Calculated properties

La₄Ge₂SSe (space group P2/m) was studied in DFT (PBEsol), where its theoretical energy band gap equals 0.00 eV.

Within r2SCAN meta-GGA, Si₄Ge₃Sn (space group Pmm2) (+3% (010) biaxial strain) is found to have a theoretical energy band gap of 0.26 eV.

CaAuGa6 (space group P4/mmm) (at 5 GPa) was studied in vdW-DF, where its theoretical energy band gap equals 0.00 eV.

Ga₈As₇Sb (space group I-42m) was studied in HSE06 hybrid DFT, where its theoretical energy band gap equals 1.15 eV.

Within r2SCAN meta-GGA, Cr₃NbCN₃ (space group P3m1) is found to have a theoretical energy band gap of 0.00 eV.

Within r2SCAN meta-GGA, LiNi2As2 (space group I4/mmm) is found to have a theoretical energy band gap of 0.00 eV.

A 2D sheet of InC₁₂ (at the lattice parameters of LiC₁₂) was studied in DFT (PBEsol), where its theoretical energy band gap equals 0.00 eV.

Bi₆S₂Te₇ (space group C2/m) (-4.5% (100) biaxial strain) was studied in GW (G₀W₀@r2SCAN), where its theoretical energy band gap equals 1.00 eV.

Within r2SCAN0, SnSi4O9 (space group C2) (at 1.5 GPa) is found to have a theoretical energy band gap of 5.36 eV.

NiFr₂F₆ (space group Fm-3m) was studied in HSE06 hybrid DFT, where its theoretical energy band gap equals 4.45 eV.

Within evGW@r2SCAN, TiLi₂F₆ (space group P4₂/mnm) (3 GPa) is found to have a theoretical energy band gap of 11.27 eV.

Within HSE06 hybrid DFT, SnRu₂BaO₆ (space group P4/mmm) is found to have a theoretical energy band gap of 0.00 eV.

ZnBaS₂O₈ (space group P-3) was studied in HSE06 hybrid DFT, where its theoretical energy band gap equals 7.30 eV.

Mn₂P (space group I4/mcm) was studied in SCAN+rVV10, where its theoretical energy band gap equals 0.00 eV. As measured, Mn2P (P-62m) has a band gap of 0 eV (a metal, no gap).

Within PBE0, TaLaN₂O (space group Fmmm) (-1.5% (001) biaxial strain) is found to have a theoretical energy band gap of 2.36 eV. In the lab, unstrained TaLaN2O (perovskite) shows an optical gap of 2.0 eV (powder, 298 K, diffuse reflectance onset).

GaSCl (space group Amm2) was studied in SCAN+rVV10, where its theoretical energy band gap equals 3.03 eV.

Lu₂Sr₃O₅Te (space group P4/mmm) was studied in SCAN, where its theoretical energy band gap equals 2.61 eV.

Within BEEF-vdW, ScCaSeS (space group R3m) is found to have a theoretical energy band gap of 0.00 eV.

Within r2SCAN meta-GGA, Cu₃Cr₂Ge (space group P6₃/mmc) (remark: not the ground state) is found to have a theoretical energy band gap of 0.00 eV.

Al₃PtMn₂ (space group Pmmm) (moments aligned ↑↑↓↓) was studied in HSE06 hybrid DFT, where its theoretical energy band gap equals 0.00 eV.

Within r2SCAN+D3(BJ), InPO (space group C2/m) is found to have a theoretical energy band gap of 0.66 eV.

Within CAM-B3LYP, CuBGe4N4 (space group P-43m) is found to have a theoretical energy band gap of 3.90 eV.

Cr₃Cu₂SbSe₈ (space group R-3m) (UUD spin structure) was studied in HSE12s, where its theoretical energy band gap equals 0.00 eV.

AlGaZn₄O₇ (space group P6₃/mmc) was studied in DFT-LDA, where its theoretical energy band gap equals 1.32 eV.